First-principles data

Li3AgCl3Br (I4mm, No. 107) | GGA-PBE | calculated band gap 2.4 eV
ZrSeS2 (Pm, No. 6) | r2SCAN+rVV10 | calculated band gap 1.1 eV
SnGeTe2 (Pm) | HSE06 hybrid DFT | calculated band gap 0.3 eV
MoP2 (Cmc21), (010) surface, 22.3 Å film | DFT-LDA | calculated band gap 0.0 eV [measured: bulk MoP2 (orthorhombic Cmc21): band gap 0 eV (metallic, no gap)]
FeB-type TiSi (Pnma, No. 62), (100) facet, 9.8 Å thick film | rev-vdW-DF2 | calculated band gap 0.0 eV [measured: bulk TiSi (Pnma): band gap 0 eV (metallic, no gap)]
Ti2Si2N4SO (Cm, No. 8) | DFT-LDA | calculated band gap 1.9 eV
TiO2 (P3_221, No. 154), (10-11) facet, 3.9 Å thick film | vdW-DF-cx | calculated band gap 2.7 eV [measured: bulk TiO2 (phase not stated): band gap 3.03 eV (0 K, direct)]
2H-WSSe, two-dimensional structure, number of layers: 2 | GLLB-SC | calculated band gap 1.5 eV [measured: WSSe (P3m1): optical gap 1.84 eV (film, 1 layer, photoluminescence band centre)]